Calculated properties

S in P3121; PBE+D3; cell volume per atom: 27.1 Å³ per atom [experiment: S (Fddd): volume = 25.76 Å³/atom (298 K, diffraction)]
tetragonal BaSrHf2O6 in P4/mmm, +6.75% [001]/[110] shear strain; DFT (LDA) (remark: doubtful: the result may have an error that comes from the set-up or the analysis); conduction-band effective mass: 0.44 mₑ